HSEsol predicts that defect chalcopyrite ZnIn₂Te₄ has a volume of 32.8 Å³ per atom.

DFT (r2SCAN) predicts that FeGe2N4 in I-42d has a volume of 11.6 Å³ per atom.

r²SCAN+U gives Mg₂MnO₃ in P3̄m1, no. 164 a volume of 9.9 Å³ per atom.

DFT (r2SCAN) predicts that KY₅Ag₄O₁₀ in P6₃/mmc, no. 194 has a volume of 16.4 Å³ per atom.

r²SCAN+rVV10 gives Sn₂P₂S₆ in Cm, no. 8 a volume of 25.4 Å³ per atom. Experiment gives Sn2P2S6 (P21/c) a volume of 22.66 Å³/atom (diffraction).

r²SCAN+U gives double perovskite La₂CoRuO₆ a volume of 12.5 Å³ per atom.

DFT (r2SCAN) predicts that KInSn₂ in P2₁2₁2₁, no. 19 has a volume of 32.1 Å³ per atom.

DFT (r2SCAN) predicts that HfNi2Al5 in I4/mmm has a volume of 14.3 Å³ per atom.

DFT (r2SCAN) predicts that Sc2FeBeSi in C2/m has a volume of 15.9 Å³ per atom.

DFT (r2SCAN) predicts that MnIrSn in P4/nmm, no. 129 has a volume of 18.4 Å³ per atom. As measured, MnIrSn (F-43m) has a volume of 19.69 Å³/atom (diffraction).

DFT-PBE gives AgBiMn₂O₆ in Imma, no. 74 a volume of 12.1 Å³ per atom.

r²SCAN0 predicts that LiBeCl₃ in C2/m, no. 12 has a volume of 22.1 Å³ per atom.